Computed values

Compound & Space group & Case & observed & Method & Remark & Result \\
\hline
Al$_3$PAsSb & P3m1 & - & - & PBE & doubtful & conduction-band effective mass 0.14 m0 \\
zinc-blende boron phosphide & F-43m & - & electronic permittivity = 8.6 (zincblende) & r2SCAN+D3(BJ)-ATM & - & direction-averaged optical dielectric constant 8.737 \\
Bi$_3$SbS$_3$Te$_3$ & - & freestanding sheet & - & PBE & - & lattice parameter a 4.189 Å; length of lattice vector b 7.268 Å; mean distance to the closest neighbouring atom 2.921 Å; out-of-plane distance between the outermost atoms 7.207 Å; distance from tellurium to the closest atom in its first coordination shell 3.001 Å; longest Te bond length in the first coordination shell 3.059 Å \\
NaAu (sodium auride) & Fd-3m & in the NaIn lattice & - & PET-OMat-S (machine-learned potential) & - & softest optical mode frequency at q = 0 (negative if unstable) -33.80 cm^-1 \\
intermetallic Ti$_2$CoAl & P4/mmm & - & - & BLYP & - & density of states within about 0.2 eV of the Fermi energy 1.269 states/eV per atom; ⟨v$_F$⟩ 2.530 10⁵ m/s \\
intermetallic Co$_2$NiAl & I4/mmm & +2.25% [100]/[001] shear strain & - & RPBE & - & density of states within about 0.2 eV of the Fermi energy 1.123 states/eV per atom; ⟨v$_F$⟩ 2.353 10⁵ m/s; spin polarisation near the Fermi level -69.18 %; maximum local spin moment 1.293 Bohr magnetons \\
tin zirconium oxide (SnZrO$_3$) & R3m & - & - & PBEsol & - & V/N 14.5 Å3/atom \\
calcium tin zirconium oxide (CaSnZr$_2$O$_6$) & P4/mmm & - & - & MACE-MPA-0 (machine-learned potential) & - & V/N 14.5 Å3/atom \\
AsP$_2$ & P2$_1$/m & - & - & PBE+D3(BJ) & - & density of states within about 0.2 eV of the Fermi energy 0.312 states/eV per atom \\
ordered W$_{0.75}$Mo$_{0.25}$O$_3$ & P4 & ε$_{biax}$ = -3% in the (001) plane, all other strains zero & - & r2SCAN+rVV10 & doubtful & conduction-band effective mass 0.30 m0 \\
ordered Sn$_{0.375}$Si$_{0.125}$Ge$_{0.5}$ & P-43m & biaxially strained by +2.4% in the (001) plane & - & PBEsol & - & density of states within about 0.2 eV of the Fermi energy 0.043 states/eV per atom; elastic strain energy 8.390 meV per atom; half-trace of the in-plane stress tensor (compression negative) 2.094 GPa \\
Fe2CuAl & Pmmm & - & Fe2CuAl (F-43m): saturation moment per atom = 0.825 μB (polycrystal, 5 K, SQUID magnetometry at 5 T) & RPBE & - & magnetic moment per atom 1.13 μB/atom \\
Mg3SSe2 & P-6m2 & - & - & PBE & without LO-TO splitting & highest phonon wavenumber at q = 0 (without LO–TO splitting) 353 cm^-1 \\
MgO2 & P42/mnm & - & - & LAK & - & density of states within about 0.2 eV of the Fermi energy 1.533 states/eV per atom \\
Si$_2$O$_3$H$_2$ & R-3 & - & - & r2SCAN+D3(BJ) & - & theoretical band gap E$_g$ 6.89 eV \\
YNbCS & R3m & - & - & PBE & - & density of states within about 0.2 eV of the Fermi energy 0.274 states/eV per atom; ⟨v$_F$⟩ 3.146 10⁵ m/s \\
B2 PdIn & - & - & - & PBEsol & - & density of states within about 0.2 eV of the Fermi energy 0.371 states/eV per atom; ⟨v$_F$⟩ 9.941 10⁵ m/s \\
ordered Sn$_{0.2}$Si$_{0.8}$C & P3m1 & - & - & GFN1-xTB (tight binding) & - & harmonic mean of the directional hole effective masses 1.138 m0 \\
InAl3As4 & P-43m & +1.5% uniaxial strain along [001] & - & PBE & doubtful & ε$_s$ 13.2 \\
yttrium scandium aluminum nitride (YSc$_3$Al$_2$N$_6$) & Cm & - & - & rev-vdW-DF2 & - & V/N 11.4 Å3/atom \\
SnSiO4 & Cmmm & - & - & CHGNet 0.3.0 (machine-learned potential) & - & softest optical mode frequency at q = 0 (negative if unstable) 118.3 cm^-1 \\
potassium lanthanum zirconium oxide (KLaZr$_2$O$_6$) & Pmma & - & - & TPSS & doubtful & harmonic mean of the directional hole effective masses 2.418 m0 \\
ordered Ge$_{0.2}$Si$_{0.8}$C & I-4 & - & - & GFN1-xTB (tight binding) & doubtful & conduction-band effective mass 0.41 m0 \\
θ-Ga$_2$Cu & - & - & volume = 15.59 Å³/atom (diffraction) & PBE & - & V/N 17.2 Å3/atom \\
bismuth vanadium selenide (BiVSe$_4$) & P-6m2 & - & - & r2SCAN & doubtful: it includes the strain energy of another functional's geometry & formation energy from the elements -0.29 eV/atom \\
HgBr & I4/mmm & -0.8% uniaxial strain along [100] & - & r2SCAN+D3(BJ) & - & conduction-band effective mass 0.35 m0 \\
HfSiO$_4$ (hafnium silicate) & Cmmm & - & HfSiO4 (I41/amd): volume = 10.73 Å³/atom (diffraction) & vdW-DF-cx & - & V/N 10.3 Å3/atom \\
GeSSe & - & freestanding sheet, in the PtSSe lattice & - & r2SCAN & doubtful & CBM depth below vacuum 6.12 eV \\
alpha-tin selenide & Pnma & - & band gap = 0.9 eV (orthorhombic GeS type) & HSE06 & - & theoretical band gap E$_g$ 1.02 eV \\
lead hafnium titanium oxide (Pb$_3$HfTi$_2$O$_9$) & Pm & - & - & MACE-MPA-0 (machine-learned potential) & without LO-TO splitting & highest phonon wavenumber at q = 0 (without LO–TO splitting) 808 cm^-1 \\
ordered Ge$_{0.25}$Si$_{0.75}$O$_2$ & P312 & ordered P312 structure with 50% unlike-atom pairs & - & SevenNet-0+D3(BJ) (machine-learned potential) & - & V/N 16.1 Å3/atom \\
ordered TaTiSi$_{1.5}$Ge$_{0.5}$ & Pm & in the W$_2$Ti$_2$Si$_3$Ge lattice & - & PBEsol & - & mean distance to the closest neighbouring atom 2.572 Å; average nearest-neighbor distance at the 12-coordinate Ta site 2.795 Å \\